DFT results

AgY<sub>3</sub>Mg<sub>2</sub> (space group P4/mmm) by r2SCAN+D3(BJ)-ATM → atomic volume 25.9 Å3/atom
Hg<sub>3</sub>SSe<sub>2</sub> (space group P31m) by HSE06 hybrid DFT → atomic volume 28.3 Å3/atom
AlNiRuTi (space group P4mm) by DFT (PBEsol) → atomic volume 13.1 Å3/atom
WGa (space group Cmcm) by MACE-MPA-0 (machine-learned potential) → atomic volume 15.5 Å3/atom
ThSrF<sub>6</sub> (space group Fm-3m) by DFT (PBEsol) → atomic volume 24.8 Å3/atom
Zn<sub>3</sub>CdSe<sub>4</sub> (space group Pmm2) by PET-OMat-S+D3(BJ) (machine-learned potential) → atomic volume 24.0 Å3/atom
SnZrCl6 (space group R-3) by AM05 → atomic volume 29.1 Å3/atom
MoZnN<sub>2</sub> (space group P6<sub>3</sub>/mmc), under biaxial strain of +0.75% in the (10-10) plane by TM → atomic volume 9.9 Å3/atom
NbSi2C3 (space group P63mc) by MACE-MPA-0 (machine-learned potential) → atomic volume 11.8 Å3/atom
AlCuNi<sub>2</sub> (space group Fmmm) by r2SCAN-L → atomic volume 11.4 Å3/atom
Ga<sub>6</sub>CdZn<sub>2</sub>W<sub>3</sub> (space group Fmmm) by DFT (PBEsol) → atomic volume 15.0 Å3/atom
ZnGaScO<sub>4</sub> (space group R3m) by r2SCAN meta-GGA → atomic volume 11.3 Å3/atom
Sr6AlFeO2 (space group Fm-3m) by DFT (PBEsol) (remark: doubtful) → atomic volume 26.2 Å3/atom
GaY<sub>2</sub>Sc<sub>3</sub>N<sub>6</sub> (space group P-6m2) by r2SCAN+D3(BJ) → atomic volume 14.3 Å3/atom
Ga<sub>2</sub>Mg<sub>6</sub>N (space group Fm-3m) by DFT (PBEsol) → atomic volume 17.5 Å3/atom
SnLaRbBr<sub>6</sub> (space group P312), under biaxial strain of +1% in the (11-20) plane by PET-OMat-S (machine-learned potential) → atomic volume 44.4 Å3/atom
CuBiO<sub>4</sub> (space group Cmmm) by r2SCAN meta-GGA → atomic volume 11.7 Å3/atom
Mg<sub>2</sub>SiGeSe<sub>6</sub> (space group R3) by SevenNet-0 (machine-learned potential) → atomic volume 22.4 Å3/atom
SnNiSc (space group F-43m) by r2SCAN meta-GGA → atomic volume 19.3 Å3/atom [measured: SnNiSc (Pnma): volume 18.03 Å³/atom (diffraction)]
InSiS<sub>3</sub> (space group P-31m), under biaxial strain of +0.5% in the (0001) plane by PET-MAD-S 1.6+D3(BJ) (machine-learned potential) → atomic volume 21.7 Å3/atom
Hg<sub>5</sub>ZnSe<sub>4</sub>Te<sub>2</sub> (space group P3m1) by PET-OMAD-S (machine-learned potential) → atomic volume 29.6 Å3/atom
W3Al2Si4 (space group C2) by DFT (PBEsol) → atomic volume 13.8 Å3/atom
Cd2HgSeTe2 (space group Imm2) by r2SCAN meta-GGA → atomic volume 33.2 Å3/atom
caesium hexafluoroosmate(V) (space group R-3m) by HSE12s → atomic volume 19.5 Å3/atom